Computed values

Task: estimate the vdW-DF-cx result for Na4HCl2Br in P2/m.
Answer: atomic volume 22.5 Å3/atom

Task: estimate the DFT-PBEsol result for cubic HgF2.
Answer: atomic volume 14.2 Å3/atom
As measured, HgF2 (Fm-3m) has a volume of 14.17 Å³/atom (diffraction).

Task: estimate the DFT-HSE06 result for WTi3C4 in I4/mmm.
Answer: atomic volume 9.9 Å3/atom

Task: estimate the BLYP result for SnSSe in I41md (uniaxial strain ε = +1.5% along [110]).
Answer: atomic volume 28.6 Å3/atom

Task: estimate the N12 result for YNi in P21/m.
Answer: atomic volume 19.6 Å3/atom
Measurements on YNi (Pnma) find a volume of 20.34 Å³/atom (diffraction).

Task: estimate the HSEsol+SOC result for Li3Te2 in P4mm.
Answer: atomic volume 23.5 Å3/atom

Q: What does DFT-HSE06 give for RbKHgP in P63mc?
A: The atomic volume is 32.5 Å3/atom.

Q: What does vdW-DF3-opt2 give for TiS2 in P42/mnm (at 6 gigapascals)?
A: The atomic volume is 18.2 Å3/atom.
As measured, TiS2 (C2/m) at ambient pressure has a volume of 39.12 Å³/atom (diffraction).

Task: estimate the HISS result for La3As2Te in Immm.
Answer: atomic volume 30.9 Å3/atom

Task: estimate the DFT-PBEsol result for SrCd2Sn2 in I4/mmm.
Answer: atomic volume 27.6 Å3/atom

Task: estimate the DFT-PBEsol result for 2H-SiC in P63mc.
Answer: atomic volume 10.4 Å3/atom
In the lab, it shows a volume of 10.34 Å³/atom (diffraction).

Q: What does DFT-PBEsol give for Na2HgSnSe2S2 in C2?
A: The atomic volume is 28.3 Å3/atom.

Q: What does DFT-HSE06 give for L10 TiIr?
A: The atomic volume is 14.7 Å3/atom.
In experiments on it, the volume is 14.74 Å³/atom (diffraction).

Q: What does DFT-PBEsol give for LaAlSe2 in Pm?
A: The atomic volume is 23.8 Å3/atom.

Task: estimate the BEEF-vdW result for zincite (ZnO).
Answer: atomic volume 12.6 Å3/atom
As measured, ZnO (P63mc) has a volume of 11.90 Å³/atom (293 K, diffraction).

Q: What does DFT-PBEsol give for CaZn3O4 in P-43m?
A: The atomic volume is 12.9 Å3/atom.

Task: estimate the r²SCAN+rVV10 result for Ba2SrF6 in Immm.
Answer: atomic volume 18.3 Å3/atom

Q: What does DFT-PBEsol give for K3Cu3Sb2 in R-3m?
A: The atomic volume is 27.1 Å3/atom.

Q: What does DFT-PBEsol give for ordered Cd0.2Zn0.8S0.4Se0.6 in R3m?
A: The atomic volume is 22.1 Å3/atom.

Q: What does DFT-PBEsol give for CaRh3GaGe in P-6m2?
A: The atomic volume is 16.8 Å3/atom.

Task: estimate the HSE06+D3(BJ) result for InGaSTe in P-3m1 (-1.5% biaxial strain in the (0001) plane).
Answer: atomic volume 26.1 Å3/atom

Q: What does DFT-PBEsol give for ordered Mg0.5Zn0.5Se in I-42d?
A: The atomic volume is 24.2 Å3/atom.

Task: estimate the DFT-r2SCAN result for Cu2CdHfSe2Te2 in Fmm2 (+0.5% (001) biaxial strain).
Answer: atomic volume 27.2 Å3/atom

Task: estimate the rMS-RPBEl result for ZrNi2B2 in I4/mmm.
Answer: atomic volume 10.3 Å3/atom